Computed values

crystal  space group  case  method  remark  result  experiment
half-Heusler LuNiSb  F-43m, No. 216  P = 2 GPa  PET-OMAD-S (machine-learned potential)  -  K0 103 GPa  -
L12 NiPt3  Pm-3m  -  MACE-MPA-0 (machine-learned potential)  without LO-TO splitting  highest optical phonon frequency at Γ 193 1/cm  -
orthorhombic MgAl2O4  Cmcm, No. 63  -  r²SCAN+D4  -  lowest zone-center optical phonon frequency (negative if imaginary) 119.2 1/cm; mean high-frequency relative permittivity 3.082; n_avg (long-wavelength limit, mean over directions) 1.756  MgAl2O4 (Fd-3m): electronic permittivity = 2.77 (300 K, infrared reflectance); MgAl2O4 (spinel, Fd-3m): refractive index = 1.723 (at 589 nm)
tetragonal AlN  P4_2/mnm, No. 136  -1% equibiaxial strain in (110)  LDA  -  E_strained − E_unstrained 3.041 meV/atom; average in-plane stress (σxx + σyy)/2 (tensile > 0) -4.654 GPa  -
orthorhombic IrPt2Fe  Pmmm, No. 47  -  r2SCAN  not the ground state; doubtful  lowest zone-center optical phonon frequency (negative if imaginary) 86.17 1/cm  -
monoclinic CsKScBiSe4  P2/m, No. 10  -  r²SCAN+D3(BJ)  -  enthalpy of formation -1.40 eV/atom  -
La2Pd4Pt3AuAg2  Pm  -  PBEsol  -  K0 152 GPa  -
trigonal VWP2  P-3m1, No. 164  -  r²SCAN+SOC  -  electronic density of states near the Fermi level (within about 0.2 eV) 0.442 states/eV per atom; ⟨vF⟩ 4.074 10⁵ m/s  -
tetragonal Hg4SSe2Te  P-4m2, No. 115  at the lattice parameters of Cd4SSe2Te  r2SCAN  -  mean nearest-neighbour (NN) spacing 2.648 angstrom; mean distance between the mercury site and the 4 closest atoms 2.676 angstrom  -
hexagonal Nb3Co2In3  P-62m, No. 189  -  MACE-MPA-0 (machine-learned potential)  -  lowest zone-center optical phonon frequency (negative if imaginary) -35.60 1/cm  -
trigonal Lu3Ag2Al  P-3m1, No. 164  at the lattice parameters of Y3Ag2Al  r2SCAN  -  electronic density of states near the Fermi level (within about 0.2 eV) 0.627 states/eV per atom; direction-averaged ωp 4.293 eV; basal-plane Drude plasma energy ħω_p 4.467 eV; c-axis Drude plasma frequency 3.924 eV; directionally averaged resistivity–mean free path product 13.93 10⁻¹⁶ Ω m²; basal-plane ρλ 12.89 10⁻¹⁶ Ω m²  -
trigonal MoAlGe  P3_212, No. 153  -  HSE06  -  theoretical band gap 0.00 eV  -